| compound | symmetry | case | method | remark | result | expt. |
|---|---|---|---|---|---|---|
| ordered In0.75Ga0.25P0.5Sb0.5 | #12 | at the lattice parameters of In3GaAs2Sb2 | r2SCAN meta-GGA | without LO-TO splitting | ω_max(Γ) 207 cm^-1 | - |
| Ir2SrB2 | #70 | - | rMS-RPBEl | - | mean density of states in a window of roughly ±0.2 eV centred on EF 0.171 states/eV per atom | - |
| Ga7N3Sb4 | #146 | - | HSE06 hybrid DFT | - | calculated minimum direct energy gap 0.806 eV | - |
| InGaO3 | Pcca | - | MACE-MPA-0+D3(BJ) (machine-learned potential) | - | average volume per atom 12.4 Å³/atom | InGaO3 (P63/mmc): volume = 11.42 Å³/atom (diffraction) |
| ordered CdS0.8Se0.2 | #82 | - | DFT-LDA | - | calculated minimum direct energy gap 0.752 eV | - |
| AgCuS | P63/mmc | on the lattice of NaCuS | vdW-DF2 | - | mean density of states in a window of roughly ±0.2 eV centred on EF 0.100 states/eV per atom | - |
| barium hexafluoroiridate(IV) | #166 | -0.75% isotropic strain within the (11-20) plane | v2-sregTM | - | net magnetic moment μ 0.12 μB per atom | - |
| YScO3 | Imma | - | r2SCAN meta-GGA | without LO-TO splitting | ω_max(Γ) 704 cm^-1 | - |
| Cu5Pd | R32 | - | r2SCAN meta-GGA | - | D_calc 9.675 g/cm^3; average nearest-neighbor distance ⟨dNN⟩ 2.556 Å; a-axis lattice constant 4.456 Å; cell length c 12.70 Å; mean distance between the copper site and the 12 closest atoms 2.579 Å | - |
| W3Ta4 | #191 | - | r2SCAN meta-GGA | - | resistivity ρ at 300 K 34.7 μΩ-cm | - |
| NbGaBa2O6 | #225 | +1.5% isotropic strain within the (111) plane | r2SCAN+D3(BJ)-ATM | without LO-TO splitting | ω_max(Γ) 751 cm^-1 | - |
| La3Zn2Ga | P4/mmm | -0.75% biaxial strain in the (100) plane | r2SCAN meta-GGA | - | mean density of states in a window of roughly ±0.2 eV centred on EF 1.030 states/eV per atom; strain energy per atom 0.610 meV atom⁻¹; mean in-plane stress (negative in compression) -0.489 GPa | - |
| AgTeF6 | Fm-3m | - | HSE06 hybrid DFT | - | mean density of states in a window of roughly ±0.2 eV centred on EF 0.206 states/eV per atom; isotropic shear modulus μ (Hill approximation) 7.29 GPa; VRH-averaged elastic modulus E 20.05 GPa; C11 55.84 GPa; C12 12.38 GPa; C44 2.75 GPa | - |
| TaAgSe3 | #63 | - | HSEsol | - | mean density of states in a window of roughly ±0.2 eV centred on EF 0.020 states/eV per atom | - |
| CsO4I | #216 | - | r2SCAN-L | doubtful | hole effective mass (harmonic mean over directions) 2.977 m_0 | - |
| Mg2SnSiO6 | R3 | - | mBJ | doubtful | hole effective mass (harmonic mean over directions) 2.610 m_0 | - |
| PbSr4Te5 | #87 | - | rev-vdW-DF2 | - | hole effective mass (harmonic mean over directions) 0.692 m_0 | - |
| PtRbCsC2 | #156 | - | HSE12+SOC | - | average volume per atom 28.1 Å³/atom | - |
| MgB2SiO6 | R-3 | - | DFT (PBEsol) | - | isotropic shear modulus μ (Hill approximation) 110.2 GPa; VRH-averaged elastic modulus E 271.6 GPa; C11 445.4 GPa; C12 110.2 GPa; C13 64.09 GPa | - |
| Sb2GeTe4 | #12 | - | DFT (PBEsol) | - | mean distance between the antimony site and the 6 closest atoms 3.066 Å | - |
| SnHfPb2O6 | #146 | - | r2SCAN meta-GGA | - | calculated electronic band gap 3.46 eV | - |
| Ga2InAs3 | #186 | - | GFN1-xTB (tight binding) | - | average volume per atom 24.5 Å³/atom | - |
| AlPbAgTe3 | #8 | - | r2SCAN+rVV10 | - | average volume per atom 33.8 Å³/atom | - |
| ordered CdSn0.5Si0.5As2 | #82 | - | HSE06 hybrid DFT | - | enthalpy of formation -0.20 eV atom⁻¹ | - |
| ordered ZrTa0.5Nb0.5Ge | #71 | - | r2SCAN meta-GGA | - | mean density of states in a window of roughly ±0.4 eV centred on EF 0.483 states/eV per atom | - |
| ordered MgS0.5Te0.5 | #160 | shear strain of +3% between the [1-100] and [0001] directions | r2SCAN meta-GGA | - | strain energy per atom 1.032 meV atom⁻¹; shear stress component 0.398 GPa | - |
| calcium gallate | #227 | - | DFT (PBEsol) | - | C44 75.90 GPa; Poisson's ratio (Hill) 0.380 | - |
| ordered Mg0.5Zn0.5O | #115 | +1% isotropic strain within the (001) plane | r2SCAN meta-GGA | - | strain perpendicular to the (001) plane -1.647 % | - |
| ZrTeSe4 | C2/m | - | rVV10 | - | electron effective mass m* 0.11 m_0 | - |
| AgCr4NiS8 | F-43m | on the lattice of AgCr4NiSe8 | DFT-LDA | doubtful | net magnetic moment μ 0.65 μB per atom | - |
| Co6N | #162 | - | DFT (PBEsol) | - | calculated electronic band gap 0.00 eV | - |
| In6NP2As3 | #156 | - | GFN1-xTB (tight binding) | - | C44 12.26 GPa; Poisson's ratio (Hill) 0.371; empirical-model Hv 2.461 GPa; longitudinal sound velocity vl (polycrystalline) 3.845 km s⁻¹; vt (polycrystal) 1.739 km s⁻¹; Debye temperature ΘD from the average sound velocity 198.6 K | - |